First-principles data

## GeMnPd in P6̄2m
AM05 results
energy of formation: -0.31 eV/atom

## CrMo₂N₃ in R32
DFT-PBE results
remark: doubtful: it includes the strain energy of another functional's geometry
energy of formation: -0.41 eV/atom

## GeNiPdSi in Pmn2₁
DFT (r2SCAN) results
remark: doubtful: it includes the strain energy of another functional's geometry
energy of formation: -0.36 eV/atom

## Cl₆Cs₂InLi in R3̄m
SevenNet-0 (machine-learned potential) results
energy of formation: -1.74 eV/atom

## CdFe₄Hf₂MgRe₄ in P1
DFT (r2SCAN) results
remark: doubtful: it includes the strain energy of another functional's geometry
energy of formation: 0.03 eV/atom

## olivine-type AsFeLiO₄
WC results
remark: not the ground state; doubtful: it includes the strain energy of another functional's geometry
energy of formation: -1.37 eV/atom

## zinc-blende CdS
DFT (r2SCAN) results
remark: doubtful: it includes the strain energy of another functional's geometry
energy of formation: -0.79 eV/atom
experimental value: formation enthalpy -147.6 kJ/mol (powder, 298 K, oxide melt drop solution calorimetry)

## tetragonal YBa2Cu3O6 in P4/mmm
DFT-PBE results
energy of formation: -1.89 eV/atom

## C₂Ge₄PbSi₄Sn in Cm
PET-OMat-S (machine-learned potential) results
energy of formation: 0.42 eV/atom

## Bi₂S₃Sb₂Te₃ in Cm
PET-OMat-S+D3(BJ) (machine-learned potential) results
energy of formation: -0.25 eV/atom

## GePdTi in P6̄2m
PET-OMat-S (machine-learned potential) results
energy of formation: -0.67 eV/atom

## rhombohedral Al4C3 in R-3m
BLYP results
remark: doubtful: it includes the strain energy of another functional's geometry
energy of formation: -0.38 eV/atom
experimental value: formation enthalpy -207.3 kJ/mol (298 K, solution calorimetry in hydrochloric acid)